TaNbC [P3m1]; PET-OMat-S (machine-learned potential); bulk modulus K 220 GPa
rocksalt calcium oxide; PET-OMAD-S (machine-learned potential); bulk modulus K 110 GPa [lab value: bulk modulus = 114 GPa (rocksalt, adiabatic)]
InI [Cmcm], at 3 GPa; PET-OMAD-S (machine-learned potential); bulk modulus K 36 GPa
BaAlSiH [P3m1, No. 156]; PET-OMAD-S (machine-learned potential); bulk modulus K 49 GPa
MgHgS2 [P-4m2], +1% biaxial strain in the (001) plane; DFT-PBEsol; bulk modulus K 57 GPa
A15 trichromium silicide; DFT-PBEsol; bulk modulus K 269 GPa
CuAu-ordered GaAs0.5P0.5; DFT-PBEsol; bulk modulus K 76 GPa
fcc titanium; DFT-PBEsol; bulk modulus K 114 GPa [lab value: Ti (P63/mmc): bulk modulus = 107.7 GPa (293 K)]
In3BSb4 [P-43m, No. 215]; DFT-PBEsol; bulk modulus K 52 GPa
hcp Cd [P63/mmc]; DFT-PBEsol; bulk modulus K 61 GPa [lab value: bulk modulus = 46.7 GPa (300 K)]
zincblende cadmium sulfide [F-43m, No. 216], -3.6% (001) biaxial strain; DFT-PBEsol; bulk modulus K 67 GPa [lab value: unstrained CdS (greenockite, P63mc): bulk modulus = 60.7 GPa (single crystal, 298 K, adiabatic, constant electric field)]
B1 calcium sulfide; DFT (r2SCAN); bulk modulus K 61 GPa [lab value: bulk modulus = 64 GPa (high-pressure equation of state)]
Na3As [P63/mmc]; DFT-PBEsol; bulk modulus K 23 GPa [lab value: bulk modulus = 24.5 GPa (α)]
YTi3N4 [Pm-3m, No. 221]; DFT-PBEsol; bulk modulus K 249 GPa
titanium diboride [P6/mmm, No. 191], constrained to the MgB2 lattice; DFT-PBEsol; bulk modulus K 158 GPa [lab value: unstrained TiB2 (hexagonal, P6/mmm): bulk modulus = 240 GPa (from single-crystal elastic constants)]
CsCl-type RhIn [Pm-3m, No. 221]; DFT (LDA); bulk modulus K 191 GPa
rock-salt SrO [Fm-3m]; DFT (r2SCAN); bulk modulus K 94 GPa [lab value: bulk modulus = 91 GPa]
NiRuAl2 [P4/mmm, No. 123]; PET-OMat-S (machine-learned potential); bulk modulus K 170 GPa
HfZrTiN3 [I4mm, No. 107]; DFT-PBEsol; bulk modulus K 273 GPa
HgAlGaS4 [I-4, No. 82]; DFT (LDA); bulk modulus K 46 GPa
ZrSiC2 [P3m1], +2.4% uniaxial strain along [11-20]; DFT-PBEsol; bulk modulus K 158 GPa
CdInGaTe4 [I-4, No. 82]; DFT-PBEsol; bulk modulus K 29 GPa
antiperovskite K3IO; DFT-PBEsol; bulk modulus K 21 GPa
SrAgTeF [P4/nmm, No. 129]; PET-OMAD-S (machine-learned potential); bulk modulus K 51 GPa